{"formula": "KMgTlF₄", "sg": "I4mm, tetragonal", "xc": "GGA-PBEsol", "elastic constant C13 [GPa]": 29.54, "elastic constant C33 [GPa]": 72.41, "elastic constant C44 [GPa]": 10.35, "Poisson's ratio (Hill average)": 0.326, "longitudinal speed of sound in a polycrystal [km/s]": 3.743, "transverse speed of sound in a polycrystal [km/s]": 1.901}
{"formula": "La2Au4Zn2GaSn", "sg": "C222", "xc": "optB88-vdW", "formation energy [eV per atom]": -0.57}
{"formula": "wurtzite InAs", "sg": "P6₃mc, hexagonal", "case": "+1% uniaxial strain parallel to [11-20]", "xc": "LDA", "volume [Å³ per atom]": 27.7, "lab value": "unstrained InAs (F-43m): volume = 27.79 Å³/atom (diffraction)"}
{"formula": "Mg2Pd", "sg": "P-3m1", "xc": "EAM (force field)", "lowest optical phonon at the zone centre (negative if imaginary) [cm⁻¹]": 57.55}